Computed values

formula	symmetry	case	method	remark	result	measured
AlB2-type TaB₂	P6/mmm	-	vdW-DF2	-	bulk modulus K 271 GPa	bulk modulus = 336.3 GPa (AlB2-type hexagonal, powder, equation of state from high-pressure X-ray diffraction)
scheelite-type PbMoO₄	-	-	PBE+U	of the electrons alone, at long wavelengths	refractive index 2.25; birefringence 0.0909	refractive index = 2.4 (wulfenite, at 589 nm, single value), size of the birefringence = 0.122 (wulfenite, at 589 nm)
wurtzite AlN	P63mc	-	OFR2	without LO-TO splitting	highest Γ-point phonon frequency 716 cm-1	AlN (F-43m): highest zone-centre phonon = 646 cm⁻¹ (film, infrared spectroscopic ellipsometry)
K₄Ge(P₂S₆)₂	C2/c	using the r2SCAN-rVV10 relaxed structure	G0W0 and the Bethe-Salpeter equation, for the lowest exciton, which may be dark or indirect	-	calculated optical band gap energy 3.16 eV	K4Ge(P2S6)2 (monoclinic): band gap = 3.0 eV (single crystal)
Fe2P	P-62m	-	r²SCAN	-	volume 10.9 Å³/atom	volume = 11.46 Å³/atom (295 K, diffraction)
GdAl₂ intermetallic	Fd3̄m	-	r2SCAN0	-	cell length a 7.905 Å	a = 7.9 Å (Cu2Mg type)
CdP₄ (cadmium phosphide)	P2₁/c	-	LDA	-	formation enthalpy -0.08 eV atom⁻¹	-
SbF₃	Ama2	-	r²SCAN	-	cell length a 7.216 Å; b lattice parameter 7.429 Å; unit cell dimension c 4.885 Å	a = 7.26, b = 7.46, c = 4.95 Å (diffraction, on the paper's own axes)
CsInTe₂ (cesium indium telluride)	C2/c	-	optB88-vdW	-	volume 43.7 Å³/atom	volume = 42.56 Å³/atom (293 K, diffraction)
Be	P6₃/mmc	-	B3LYP	-	bulk modulus K 124 GPa	bulk modulus = 109 GPa (298 K)
AlBr₃ (aluminum bromide)	P2₁/c	-	vdW-DF3-opt2	-	calculated E_gap 3.67 eV	-
rock-salt NaCl	-	-	GGA-PBE	-	ε(0) 6.6	static permittivity = 5.9